Crystal  Symmetry  Case  Method  Remark  Result  expt.
Zr10Ga3Bi3  P-62m, hexagonal  -  the Boltzmann equation for a metal (r²SCAN, scaled by Ziman's formula, with PBEsol's spin-orbit correction)  -  phonon-limited resistivity at 77 K from the Ziman formula (r2SCAN, including any spin-orbit correction) 14.53 uOhm cm  -
ScZr2N3  Immm, orthorhombic  -  DFT (r2SCAN)  -  net magnetization 0.00 μ_B/atom  -
Zr3N4  Pnma  temperature: 300, mass of: Zr, mass: 149.4  Boltzmann equation in r²SCAN, with Zr's mass set to 149.4  -  share of κ_lat due to interband phonon tunnelling at 300 K (r2SCAN, Boltzmann equation, mass substitution on one element) 10.67 %; relative weight of four-phonon processes in the scattering of heat-conducting phonons at 300 K after changing the mass of one atomic species (r2SCAN Boltzmann transport) 7.8 %; phonon MFP at 50% κ_L accumulation at 300 K from the r2SCAN BTE with the atomic mass of one element modified 11.8 nm; r2SCAN phonon thermal conductivity in the a direction at 300 K from Boltzmann transport theory with one element's mass artificially altered 2.86 W/mK; κ_l,b (300 K, BTE, r2SCAN, mass substitution on one element) 7.86 W/mK; κ_L along c at 300 K (r2SCAN BTE, mass of one atomic species changed) 3.91 W/mK  -
AlTaO4  Pbcn  -  r²SCANh  -  formation energy per atom -3.23 eV/atom  -
MgVO3  Cmcm, orthorhombic  temperature: 300, mass of: Mg, mass: 182.4  Boltzmann equation in r²SCAN, with Mg's mass set to 182.4  without scattering by spins  κ_l,b (300 K, BTE, r2SCAN, mass substitution on one element) 6.63 W/mK; κ_L along c at 300 K (r2SCAN BTE, mass of one atomic species changed) 11.11 W/mK  -
chalcopyrite cadmium silicon diarsenide  I-42d, tetragonal  -  r²SCAN+rVV10  -  phonon thermal conductivity κ_ph in the direction where it is highest, from the Boltzmann equation with r2SCAN at 300 K 7.68 W/mK  -
NaLuMgMoO6  P21, monoclinic  -  DFT (r2SCAN)  -  crystallographic density D_x 6.16 g/cc; energy above the convex hull of competing phases 16 meV per atom; cohesive energy E_c 5.77 eV/atom  -
SnVO4  I41md  -  r²SCAN+U  -  formation energy per atom -2.18 eV/atom  -
LiAg2Cd  Pmmn, orthorhombic  -  DFT (r2SCAN)  -  net magnetization 0.00 μ_B/atom  -
NbZn2Al  P4/mmm, tetragonal  -  r²SCAN with the coupling to phonons  -  linear specific heat coefficient γ_el (r2SCAN, incl. any SOC correction) 2.32 mJ/(mol K²)  -
Ho3RuC4  Immm  -  DFT (r2SCAN)  -  bulk modulus K 167 GPa  -
NbSi  Cmcm, orthorhombic  -  DFT (r2SCAN)  -  crystallographic density D_x 6.55 g/cc; energy above the convex hull of competing phases 41 meV per atom; cohesive energy E_c 6.16 eV/atom; N(E_F) 0.51 per eV per atom  -
Pd5Al6  P-3m1, trigonal  -  DFT (r2SCAN)  -  bulk modulus K 153 GPa  -
ordered ZnSe0.8S0.2  I-4, tetragonal  -  hybrid DFT (HSE06)  -  calculated electronic band gap 2.53 eV  ZnSe0.8S0.2 (P63mc): band gap = 2.84 eV (nanostructure, UV-vis absorption edge)
HgBeS2  I-42d, tetragonal  -  hybrid DFT (HSE06)  -  calculated minimum direct band gap 2.53 eV; crystallographic density D_x 5.94 g/cc; energy above the convex hull of competing phases 39 meV per atom  -
SrMgB2O5  P21/c, monoclinic  -  DFT (r2SCAN)  -  static dielectric constant 7.9  -